Simulation summary

tetragonal Co2Ni3 (No. 139) by r²SCAN => density of electronic states g(E) within roughly 0.4 eV on either side of the Fermi level 0.873 states/eV per atom, electron spin polarization in an energy window around EF -69.18 %, Voigt–Reuss–Hill shear modulus 93.71 GPa, isotropic Young's modulus in the Voigt–Reuss–Hill (VRH) scheme 246.5 GPa, largest local spin magnetic moment μ_spin 1.983 μB, ν (Hill average) 0.315; vs observed: Co0.4Ni0.6 (alloy, Fm-3m): Young's modulus 199.07 GPa (film, electrodeposited)
tetragonal Fe4Pt5Pd (No. 123) by MS-B86bl => density of electronic states g(E) within roughly 0.4 eV on either side of the Fermi level 0.760 states/eV per atom, electron spin polarization in an energy window around EF -32.98 %, largest local spin magnetic moment μ_spin 3.186 μB
CsCl-type RuSi (Pm-3m), Cd substituting for Si, 1 in 16 by r2SCAN+rVV10 => density of electronic states g(E) within roughly 0.4 eV on either side of the Fermi level 0.157 states/eV per atom
ScHf2Pt2 (P4/mbm), Ti substituting for Sc, 1 in 6 by PBEsol => density of electronic states g(E) within roughly 0.4 eV on either side of the Fermi level 0.945 states/eV per atom
tetragonal ordered Ta0.5Nb0.5W3 (No. 123), Hf incorporated on the Ta sublattice (HfTa), substitution level 1/4 by r²SCAN => density of electronic states g(E) within roughly 0.4 eV on either side of the Fermi level 0.414 states/eV per atom
tetragonal RuCoNiAl (No. 119), neutral vacancy on the Co sublattice (VCo), 32-atom host supercell by r²SCAN => density of electronic states g(E) within roughly 0.4 eV on either side of the Fermi level 0.650 states/eV per atom, electron spin polarization in an energy window around EF -24.92 %, total spin moment per cell 26.57 μB, largest local spin magnetic moment μ_spin 1.966 μB
In8Te3Se2S3 (Cm), neutral Se vacancy (site 1 of 2), 48-atom cell by r²SCAN => density of electronic states g(E) within roughly 0.4 eV on either side of the Fermi level 0.291 states/eV per atom
orthorhombic Sr3Zn11 (No. 71) by HSE06 => density of electronic states g(E) within roughly 0.4 eV on either side of the Fermi level 0.346 states/eV per atom
cubic HfWCr4 (No. 216) by LDA => density of electronic states g(E) within roughly 0.4 eV on either side of the Fermi level 1.068 states/eV per atom
tetragonal NbIr2Rh (No. 123), neutral Rh on the Ir site (RhIr), 32-atom host supercell by r2SCAN+SOC => density of electronic states g(E) within roughly 0.4 eV on either side of the Fermi level 0.444 states/eV per atom
cubic Ra2CaPtO6 (No. 225), Cl incorporated on the O sublattice (ClO), substitution level 1/24 by r2SCAN+SOC => density of electronic states g(E) within roughly 0.4 eV on either side of the Fermi level 0.558 states/eV per atom
tetragonal ScAsTe (No. 129) by HSE06 => density of electronic states g(E) within roughly 0.4 eV on either side of the Fermi level 0.243 states/eV per atom
orthorhombic Li3Ge (No. 71) by optPBE-vdW => density of electronic states g(E) within roughly 0.4 eV on either side of the Fermi level 0.342 states/eV per atom
Ta2Mo2Se5Te3 (P3m1), neutral Ta-on-Mo antisite (next to 6 Se), 36-atom cell by rVV10 => density of electronic states g(E) within roughly 0.4 eV on either side of the Fermi level 0.540 states/eV per atom, largest local spin magnetic moment μ_spin 0.000 μB
GeCu2O4 (Fddd) by PBEsol (remark: not the ground state) => density of electronic states g(E) within roughly 0.4 eV on either side of the Fermi level 0.318 states/eV per atom, electron spin polarization in an energy window around EF -1.29 %, largest local spin magnetic moment μ_spin 0.492 μB; vs observed: GeCu2O4 (I41/amd): ordered moment 0.89 μB (for Cu, 2 K, neutron powder diffraction)
Y2Ir3Ga (P63/mmc), neutral Y-on-Ir antisite, 36-atom cell by HSE06 => density of electronic states g(E) within roughly 0.4 eV on either side of the Fermi level 0.463 states/eV per atom